Calculated properties

formula	symmetry	case	method	remark	result	experiment
Rb2FBr	P4/mbm, No. 127	-0.5% uniaxial strain along [100]	r2SCAN	-	strain energy 0.064 meV atom⁻¹; longitudinal stress in uniaxial tension (+) or compression (−) -0.136 GPa	-
RbY2CuS4	Cmcm, No. 63	-	PBEsol	-	hole conductivity effective mass (directional harmonic mean) 0.640 m_0; Voigt–Reuss–Hill shear modulus 33.99 GPa; isotropic Young's modulus in the Voigt–Reuss–Hill (VRH) scheme 85.53 GPa	-
CdHgS2	P-4m2	-1% uniaxial strain along [110]	PBE0@PBE	-	calculated direct band gap 1.846 eV	-
TiTaNi2Si4	P2/m, No. 10	-	r2SCAN	doubtful: it includes the strain energy of another functional's geometry	enthalpy of formation -0.40 eV atom⁻¹	-
wurtzite indium monoarsenide	P6_3mc, No. 186	-	vdW-DF-C09	doubtful	Voigt–Reuss–Hill shear modulus 20.40 GPa; isotropic Young's modulus in the Voigt–Reuss–Hill (VRH) scheme 54.46 GPa; elastic modulus C11 82.23 GPa; elastic modulus C12 49.84 GPa; elastic modulus C13 31.19 GPa; elastic modulus C33 105.9 GPa	InAs (F-43m): shear modulus = 30.5 GPa (isotropic average), Young's modulus = 74 GPa
CuFe	P-6m2	-1% biaxial strain in the (10-10) plane	PBE	-	V/N 11.9 Å^3/atom	-
ordered Rb0.6Na0.4Br	I4/mmm, No. 139	+1.5% biaxial strain in the (001) plane	r2SCAN+D3(BJ)	-	calculated direct band gap 4.549 eV	-
BaPbO2	Pma2, No. 28	-	rev-vdW-DF2	-	distance from O to its farthest first-shell neighbor 2.246 Å	-
ilmenite-type manganese metatitanate	-	-	AM05	-	hole conductivity effective mass (directional harmonic mean) 2.274 m_0; maximum local spin moment 4.178 μ_B	ordered moment = 4.55 μB (trigonal, for Mn, 4.2 K)
BaMn2SnO6	P4/mmm	at 3 GPa	PBEsol	-	lattice parameter a 3.828 Å; length of lattice vector c 7.592 Å; mass per unit volume 6.896 g/cm3; avg. NN distance r_NN 2.049 Å; shortest O–X distance (X in the first shell) 1.862 Å; distance from O to its farthest first-shell neighbor 1.934 Å	-
MoWSe4	P-3m1	+1.2% uniaxial strain along [11-20]	MACE-MPA-0+D3(BJ) (machine-learned potential)	-	strain energy 1.586 meV atom⁻¹; longitudinal stress in uniaxial tension (+) or compression (−) 2.021 GPa	-
CsSb4F13	I-4, No. 82	-	SevenNet-0 (machine-learned potential)	without LO-TO splitting	ω_max(Γ) 545 cm-1	-
wurtzite InSb	P63mc	+1.5% shear strain between [0001] and [11-20]	PET-OMat-S (machine-learned potential)	-	strain energy 0.378 meV atom⁻¹; τ 0.229 GPa	-
TiWMoAl	F-43m, No. 216	-	SevenNet-l3i5 (machine-learned potential)	-	V/N 15.7 Å^3/atom	-
CdCuS2	R3m, No. 160	-	MACE-MPA-0 (machine-learned potential)	-	enthalpy of formation -0.34 eV atom⁻¹	-
SnGeRhVS6	-	two-dimensional (2D) nanosheet	PBE	doubtful	ionization potential (IP) 4.30 eV	-
CoAgAl2	P4/mmm, No. 123	spins ferromagnetic	LDA	-	mean density of states in a window of roughly ±0.4 eV centred on E_F 0.434 states/eV per atom; spin polarization near E_F -0.21 %; maximum local spin moment 0.372 μ_B	-
wurtzite AlSb	P63mc	-	HSE06@PBE	-	calculated direct band gap 1.522 eV	AlSb (F-43m): smallest direct gap = 2.22 eV (300 K)
Zr4Ta4SiCN4	C222, No. 21	-	r2SCAN	doubtful: it includes the strain energy of another functional's geometry	enthalpy of formation -0.92 eV atom⁻¹	-
Ba2LaAg5S6	C2/m, No. 12	-2.4% biaxial strain in the (001) plane	HSE06@PBE	-	calculated bandgap 2.25 eV	-
CdZnSn2O6	R3	-	PBE	-	V/N 12.9 Å^3/atom	-
rocksalt thallous bromide	Fm-3m, No. 225	-	PBEsol0	-	calculated direct band gap 3.117 eV	TlBr (Pm-3m): smallest direct gap = 3.05 eV (optical)
SnPbGe2	Pmn2_1, No. 31	-	PBEsol+D3	-	mean density of states in a window of roughly ±0.2 eV centred on E_F 0.118 states/eV per atom	-
CdNiO2	R-3m, No. 166	-	MACE-MPA-0 (machine-learned potential)	-	V/N 11.4 Å^3/atom	-